Compound & Symmetry & Functional & Mean atomic volume [Å³ per atom] & lab value \\
\hline
cubic double perovskite Sr$_2$CrSbO$_6$ & - & r2SCAN+U & 12.3 & - \\
Y3PdN & Cmcm & r²SCAN & 21.0 & - \\
Au5 Ba6 Sb1 & Immm & r²SCAN & 33.0 & - \\
Ca5 P4 & Cmce & r²SCAN & 23.4 & - \\
Tl2CaPbO6 & R3 & r²SCAN & 14.4 & - \\
TlInUCl6 & P-31c & r2SCAN+U & 35.4 & - \\
B4 Cu1 Li6 O10 & P$\bar{1}$ & r2SCAN+U & 9.3 & B4 Cu1 Li6 O10 (P1): volume 9.40 Å³/atom (153 K, diffraction) \\
Ca1 O5 Sr4 & I4/m & r²SCAN & 16.5 & - \\
Fe1 Rh8 & I4/mmm & r²SCAN & 13.6 & - \\
Mg4 Pd1 Rh3 & I4/mmm & r²SCAN & 14.9 & - \\
Fe2 Si2 Y1 & I4/mmm & r²SCAN & 15.6 & - \\
Ce1 O6 Pu1 Sr2 & P2$_1$/c & r2SCAN+U & 15.8 & - \\
K2 Se1 Te1 & Pnma & r2SCAN+rVV10 & 33.8 & - \\
RbAgPuCl6 & P-31c & r2SCAN+rVV10 & 32.4 & - \\
Ac1 I1 O6 Zn1 & P312 & r²SCAN & 14.3 & - \\
Au1 Ir4 Sc5 & P4/mmm & r²SCAN & 17.1 & - \\
Br1 Gd2 I1 P1 & P3m1 & r2SCAN+rVV10 & 29.5 & - \\
Ti2Ru & I4/mmm & r²SCAN & 15.2 & - \\
Ba2 Ir1 O6 Zr1 & Fm$\bar{3}$m & r²SCAN & 13.8 & - \\
As1 Bi1 Cs2 Yb2 & P4mm & r2SCAN+rVV10 & 39.4 & - \\
Ca2 Rh4 Sb3 Y1 & P$\bar{4}$m2 & r²SCAN & 21.6 & - \\
ZrAgIn & P63/mmc & r²SCAN & 20.4 & - \\
Co3 Pd5 & P4/mmm & r²SCAN & 13.6 & - \\
Mg4 Na1 Pd5 & P4/mmm & r²SCAN & 16.2 & - \\